Simulation summary

r2SCAN meta-GGA run on monoclinic GeRuO4 in P21/m, #11 finished: volume per atom = 9.9 A^3/atom
r²SCAN+rVV10 run on rhombohedral Nb3As4 in R-3m, #166 finished: volume per atom = 18.6 A^3/atom
r2SCAN meta-GGA run on tetragonal La4Ni2Ru in I-42d, #122 finished: volume per atom = 25.2 A^3/atom
r²SCAN+rVV10 run on orthorhombic B2Se3 in Cmc21, #36, ISPIN = 1 finished: volume per atom = 17.1 A^3/atom
r2SCAN meta-GGA run on trigonal Be2GeON2 in P3m1, #156 finished: volume per atom = 8.6 A^3/atom
HSE06+D3 run on Bi2Cu2Se5 in P-3m1 finished: volume per atom = 24.1 A^3/atom
r²SCAN+U run on monoclinic LiCo11O12 in C2/m, #12 finished: volume per atom = 9.5 A^3/atom
r²SCAN+U run on NiAu2ZrO4 in C2/c finished: volume per atom = 13.4 A^3/atom
r2SCAN meta-GGA run on orthorhombic Ga8Si in Pmma, #51 finished: volume per atom = 18.3 A^3/atom
r2SCAN meta-GGA run on La2ZrO5 in C2/m finished: volume per atom = 16.2 A^3/atom
r2SCAN meta-GGA run on rhombohedral Ga7B3 in R-3m, #166 finished: volume per atom = 16.9 A^3/atom
r2SCAN meta-GGA run on trigonal Hf2Mo2N in P3, #143 finished: volume per atom = 15.5 A^3/atom
r2SCAN meta-GGA run on tetragonal Fe6H in P-4m2, #115 finished: volume per atom = 10.4 A^3/atom
r²SCAN+rVV10 run on ScHfC2N5 in P-1 finished: volume per atom = 10.3 A^3/atom
r2SCAN meta-GGA run on rhombohedral NaScGaZr2N5 in R3m, #160 finished: volume per atom = 12.3 A^3/atom
r2SCAN meta-GGA run on cubic LaF3 in Fm-3m, #225 finished: volume per atom = 12.3 A^3/atom [experimental value: LaF3 (P-3c1): volume 13.74 Å³/atom (diffraction)]